Calculated properties

We ran PET-MAD-S 1.6 (machine-learned potential) on zinc blende gallium antimonide in F4̄3m and found that its shear modulus (Hill average) is 28.52 GPa, its Young's modulus (Hill average) is 71.58 GPa, its elastic constant C11 is 74.36 GPa, its elastic constant C12 is 35.78 GPa, its elastic constant C44 is 37.08 GPa and its Poisson's ratio (Hill average) is 0.255. In experiments on it, the shear modulus is 34.2 GPa (isotropic average of measured elastic constants), the Young's modulus is 88 GPa (zincblende, isotropic polycrystal average), the C11 is 88.3 GPa, the C12 is 40.4 GPa (cubic, 298 K), the C44 is 43.2 GPa (300 K) and the Poisson's ratio is 0.31 (zincblende).
When rutile tungsten dioxide in P4₂/mnm ((001) plane strained biaxially by +2.4%, remaining dimensions unchanged) is calculated with LDA (remark: doubtful), the density of states within about 0.2 eV of the Fermi level is 0.240 states/eV per atom.
When Zn2SnSe2Te in P3m1 (at 1.5 GPa) is calculated with PBE (remark: doubtful), the volume is 26 Å³/atom.
When Cu₃As (tricopper arsenide) in Pm3̄m is calculated with PET-OMAD-S (machine-learned potential), the bulk modulus is 125 GPa.
When Lu₄Ti₃O₁₂ in R3̄ (P = 16 GPa) is calculated with HSEsol, the computed smallest direct gap is 4.209 eV.
When H₂Zn₂SiO₅ in Imm2 is calculated with PBEsol, the computed smallest direct gap is 3.353 eV.
We ran PET-OMat-S (machine-learned potential) on Ir₂Co₃Al₅ in P6̄m2 (remark: without LO-TO splitting) and found that its highest zone-center phonon is 309 cm-1.
We ran MACE-MPA-0 (machine-learned potential) on HfMoN₂ in P3̄m1 and found that its shear modulus (Hill average) is 116.0 GPa, its Young's modulus (Hill average) is 302.8 GPa, its elastic constant C11 is 364.2 GPa, its elastic constant C12 is 153.8 GPa, its elastic constant C13 is 211.1 GPa and its elastic constant C33 is 526.0 GPa.
When ordered AlSe₀.₅S₀.₅ in R3m is calculated with PBE+D3(BJ), the elastic constant C13 is 10.12 GPa, the elastic constant C33 is 36.15 GPa and the elastic constant C44 is 8.85 GPa.
We ran PET-OMat-S (machine-learned potential) on ScZrPt₄ in F4̄3m and found that its volume is 18 Å³/atom.
When GaB₄P₅ in Cm is calculated with PBE+D3(BJ), the electron effective mass is 0.30 m_e.
When ordered Mg₀.₅Zn₀.₅O in P3m1 is calculated with PBE, the lowest optical phonon at the zone centre (negative if imaginary) is 129.8 cm⁻¹, the mean electronic relative permittivity is 3.764 and the long-wavelength refractive index (mean over directions) is 1.940.